Q: What does PBEsol give for NbTa₃Li₂Ag₂O₁₂ (R3, #146) (biaxial ε∥ = +1.6%, (0001) plane)?
A: The lattice parameter along the a axis is 5.425 Å, the c-axis lattice parameter is 27.39 Å, the volumetric mass density is 7.545 g/cc, the average nearest-neighbour interatomic distance is 1.999 Å, the shortest Li–neighbor distance in the first coordination shell is 2.223 Å and the distance from lithium to the furthest atom in its first coordination sphere is 2.276 Å.

Task: estimate the PBEsol result for ordered Sn₀.₂₅Si₀.₂₅Ge₀.₅ (I-42d, #122) (biaxial ε∥ = -3%, (001) plane).
Answer: out-of-plane strain ε⊥ for the (001) orientation 2.505 %

Task: estimate the PBE+D3(BJ) result for VBrCl (Cm, #8) (uniaxial strain ∥ [100]: +0.5%).
Answer: cell volume per atom 22.3 Å3/atom

Q: What does MACE-MPA-0 (machine-learned potential) give for Ga₄TeSeS₂ (Cm, #8)?
A: The ΔE vs. Fmm2 order is -2.121 meV per atom.

Q: What does PET-OMat-S+D3(BJ) (machine-learned potential) give for InGaAlN₃ (indium gallium aluminum nitride) (Cm, #8) (remark: without LO-TO splitting)?
A: The highest-frequency Γ mode without LO–TO splitting is 729 1/cm.

Task: estimate the PBE result for ordered Sn₀.₅Si₀.₅O₂ (C2, #5) (biaxial ε∥ = -3%, (001) plane).
Answer: cell volume per atom 17.9 Å3/atom

Q: What does PW91 give for the Mo-Re compound MoRe (Pm-3m, #221) (remark: doubtful: it includes the strain energy of another functional's geometry)?
A: The energy per atom referenced to the Cmm2 structure is -22.43 meV per atom.

Q: What does PW91 give for TiN (titanium nitride) (Fm-3m, #225) (at the lattice parameters of ZrN)?
A: The DOS at the Fermi level is 0.615 states/eV per atom and the ⟨vF⟩ is 5.276 10⁵ m/s.

Q: What does PBEsol give for ordered CdS₀.₅Se₀.₅ (R3m, #160)?
A: The volumetric mass density is 5.265 g/cc, the average nearest-neighbour interatomic distance is 2.554 Å, the lattice parameter along the a axis is 4.213 Å, the c-axis lattice parameter is 20.68 Å and the Cd-site bond length averaged over the 4 nearest neighbours is 2.582 Å.

Q: What does PBE give for La3BiAl2O9 (P4/mmm) (remark: doubtful)?
A: The D(E) averaged from about 0.4 eV below to about 0.4 eV above EF is 0.116 states/eV per atom.

Q: What does GW (G₀W₀@PBE) give for NaNO₃ (R3m, #160)?
A: The calculated E_gap is 6.46 eV.

Task: estimate the PBE+D3(BJ) result for β-Si₃N₄ (initialized in the P63 phase).
Answer: calculated Eg^dir 4.413 eV
Experimentally, Si3N4 (Fd-3m) has a band gap of 5.05 eV.

Task: estimate the TASK result for ZrPtSi (zirconium platinum silicide) (F-43m, #216).
Answer: calculated Eg^dir 2.485 eV

Q: What does GLLB-SC give for SnSi₂O₆ (C222, #21)?
A: The effective mass of electrons is 0.71 m_0.

Q: What does PBE give for AlB2N3 (Cm) (+2% uniaxial strain along [001])?
A: The lattice parameter along the a axis is 5.817 Å, the unit-cell parameter b is 2.638 Å, the c-axis lattice parameter is 7.198 Å, the volumetric mass density is 2.834 g/cc, the average nearest-neighbour interatomic distance is 1.548 Å and the shortest B–neighbor distance in the first coordination shell is 1.484 Å.

Q: What does PBEsol give for NbMoN₂ (niobium molybdenum nitride) (P-3m1, #164) (shear strain of +4.5% between the [1-100] and [0001] directions)?
A: The calculated E_gap is 0.00 eV.

Q: What does PBE give for Mg2PBr (P3m1) (-2.4% biaxial strain in the (0001) plane) (remark: without LO-TO splitting)?
A: The highest-frequency Γ mode without LO–TO splitting is 334 1/cm.

Task: estimate the LDA result for ordered MoSe₀.₂₅Te₁.₇₅ (P3m1, #156) (uniaxial strain ∥ [1-100]: -0.5%).
Answer: hole effective mass (harmonic mean over directions) 1.260 m_0, strain energy 0.249 meV per atom and uniaxial stress σ (positive in tension) -0.663 GPa

Task: estimate the r2SCAN result for a sheet of SnSSe (-1.2% uniaxial strain along a shortest lattice vector).
Answer: average nearest-neighbour interatomic distance 2.621 Å, out-of-plane distance between the outermost atoms 3.047 Å, shortest S–neighbor distance in the first coordination shell 2.590 Å, distance from sulfur to the furthest atom in its first coordination sphere 2.612 Å and in-plane strain perpendicular to the loading direction 0.298 %

Q: What does PBEsol give for the Co-Cu-Al compound CoCuAl (F-43m, #216) (biaxial ε∥ = +1.5%, (111) plane)?
A: The net magnetic moment μ is 0.22 μB per atom.

Task: estimate the r2SCAN+D3(BJ) result for AlB₅N₆ (P-62m, #189) (uniaxial strain ∥ [1-100]: +1.5%).
Answer: hole effective mass (harmonic mean over directions) 1.068 m_0, strain energy 4.392 meV per atom and uniaxial stress σ (positive in tension) 10.06 GPa

Q: What does PET-MAD-S 1.6+D3(BJ) (machine-learned potential) give for GaIn₃TeSe₃ (P3m1, #156)?
A: The ΔHf is -0.61 eV per atom.

Q: What does PBE+D3(BJ) give for Al2Se2Te (R3m)?
A: The cell volume per atom is 22.7 Å3/atom.

Q: What does SevenNet-l3i5 (machine-learned potential) give for Mo (Im-3m, #229)?
A: The bulk modulus K is 272 GPa.
Experimentally, it has a bulk modulus of 272.5 GPa (298 K, isothermal).

Task: estimate the PBEsol result for L10 PtFe.
Answer: net magnetic moment μ 1.60 μB per atom
When PtFe (P4/mmm) is measured, the net moment is 1.7 μB/atom.

Q: What does PBE+U give for a sheet of CoCl2?
A: The IP is 7.42 eV.

Task: estimate the r2SCAN result for ordered ZnSe₀.₈Te₀.₂ (I-4m2, #119).
Answer: calculated Eg^dir 1.642 eV

Task: estimate the PBE result for cubic NbN.
Answer: D(E) averaged from about 0.2 eV below to about 0.2 eV above EF 0.497 states/eV per atom, ⟨vF⟩ 8.302 10⁵ m/s, Hill shear modulus 135.1 GPa, polycrystalline Young's modulus (Hill) 353.7 GPa, C11 656.9 GPa and C12 135.3 GPa
Measurements on it find a shear modulus of 165 GPa (Voigt average of elastic constants measured by neutron scattering), a Young's modulus of 400 GPa (sound velocity), a C11 of 608 GPa (295 K, neutron scattering) and a C12 of 134 GPa (295 K, neutron scattering).

Task: estimate the PW91+U result for Sr2ZrTiO6 (P4mm) (at 6 GPa).
Answer: effective mass of electrons 0.62 m_0

Task: estimate the MACE-MPA-0+D3(BJ) (machine-learned potential) result for GaB₃N₂P₂ (Imm2, #44) (biaxial ε∥ = +1.6%, (010) plane).
Answer: lowest zone-center optical phonon frequency (negative if imaginary) -315.2 1/cm

Q: What does LAK give for a 2D form of ordered W₀.₅Mo₀.₅S₂ (at the lattice parameters of WMoSe₄)?
A: The calculated E_gap is 1.15 eV.

Q: What does PBE+D3(BJ) give for Hf₂S₂SeTe (P3m1, #156) (at the lattice parameters of Mo₂S₂SeTe)?
A: The D(E) averaged from about 0.2 eV below to about 0.2 eV above EF is 0.716 states/eV per atom.